Formula	Theory	Bulk modulus by the RPA [GPa]	experimental value
pyrite-type CuS₂	the RPA on the bulk modulus (on r2SCAN's orbitals)	85	bulk modulus 98.8 GPa (powder, X-ray diffraction to 7 GPa)